Simulation summary

[HSE06] MgCd5S4Te2 (space group #156), neutral vacancy on the sulfur sublattice (site 2 of 4), 36-atom host supercell: calculated widest gap near the Fermi level = 1.145 eV, calculated gap between filled and empty levels = 1.145 eV
[HSE06] (0 1 0)-oriented NaAgF2 surface (space group #166), 9.8-Å-thick slab: electron affinity = 2.94 eV
[PET-OMat-S (machine-learned potential)] Mn6Co5Pt (space group #71), neutral vacancy on the manganese sublattice (next to 7 Co, 6 Mn and 1 Pt), 24-site supercell, all Δμ = 0 relative to the elemental phases: defect formation energy = 2.49 eV
[GGA-PBEsol] (1 1 0)-oriented MoFe2Pt3 surface (space group #123), 3.8-Å-thick slab: net moment = 1.22 μB per atom
[r²SCAN] CoNiGe (space group #26): volume = 11.3 Å³ per atom
[WC] (0 1 0)-oriented Au3In5Sb surface (space group #44), 13.9-Å-thick slab: density of states within about 0.2 eV of the Fermi level = 0.445 states/eV per atom
[GGA-PBEsol] Ba2AgIn2 (space group C2/m), Cd substituting for In (3-fold site), 1 in 12: density of states within about 0.4 eV of the Fermi level = 0.610 states/eV per atom
[GGA-PBEsol] Ti2TaRuAl4 (space group #25), neutral antisite titanium on the tantalum sublattice, 32-site supercell, all Δμ = 0 relative to the elemental phases: defect formation energy = -0.48 eV
[r²SCAN] HfZn3Ga3 (space group R-3m): density of states within about 0.4 eV of the Fermi level = 0.268 states/eV per atom
[AM05] ZrTa3Ga2 (space group #42) (remark: doubtful: it includes the strain energy of another functional's geometry): energy of formation = -0.32 eV per atom
[r2SCAN+D3(BJ)] AlInB6N6P2 (space group #5) (remark: doubtful): mean electron mass = 0.85 electron masses
[GGA-PBEsol] Cu3Sc2InO6 (space group #12): volume = 12.9 Å³ per atom
[BEEF-vdW] Ca2PtPd (space group Fm-3m), (110) surface, 4.9 Å film: density of states within about 0.2 eV of the Fermi level = 0.412 states/eV per atom
[r²SCAN] Mg2AgInSe4 (space group #121), silicon-on-indium substitution, on 1 of 5 sublattice sites: calculated widest gap near the Fermi level = 1.665 eV, calculated gap between filled and empty levels = 0.000 eV
[rVV10] ScBr2I (space group #12), zirconium-on-scandium substitution, on 1 of 8 sublattice sites: substitution energy = 1.71 eV
[HSE06] BaMgPt2In (space group I-4m2), Cd substituting for In, 1 in 5: substitution energy = 0.42 eV
[MS2] Zr3Ir (space group Pm-3n): calculated band gap = 0.00 eV [experiment: Zr3Ir (I-42m): band gap = 0 eV (a metal, no gap)]
[PET-MAD-S 1.6 (machine-learned potential)] Ti4Nb4Zn (space group #139): bulk modulus = 122 GPa
[GGA-PBEsol] Pt2Cu5Ge (space group #55): elastic Debye temperature = 291.9 K
[r2SCAN0] Li6CuB4O10 (space group P1), neutral Li vacancy (site 6 of 6), 42-atom cell: calculated gap between filled and empty levels = 3.278 eV, net spin moment of the cell = 1 μB, largest spin moment on one atom = 0.755 μB
[r2SCAN+rVV10] WMo2Cr (space group P4mm): energy of formation = 0.11 eV per atom
[r²SCAN] TaNbSe8 (space group P422): density of states within about 0.4 eV of the Fermi level = 0.250 states/eV per atom
[GGA-PBEsol] (11-20)-oriented Hg3ZnTe4 surface (space group #160), 11.3-Å-thick slab: surface energy = 0.18 J/m²
[r2SCAN+SOC] W2MoAl8 (space group C2/m), In substituting for Al (next to 7 Al and 5 W), 1 in 24 (remark: doubtful: it includes the strain energy of another functional's geometry): substitution energy = 1.31 eV